Computed values

PET-MAD-S 1.6 (machine-learned potential) predicts that monoclinic Zr2N2O (P21/m) (+3% biaxial strain in the (001) plane, other dimensions held) has a frequency of the lowest Γ-point optical mode (negative values denote imaginary frequencies) of -81.23 cm-1. When unstrained Na2BaMgP2O8 (P-3) is measured, the volume is 12.17 Å³/atom (diffraction). PBE predicts that trigonal Na2BaMgP2O8 (P-3) (-1.5% biaxial strain in the (0001) plane) has an average volume per atom of 12 A^3/atom.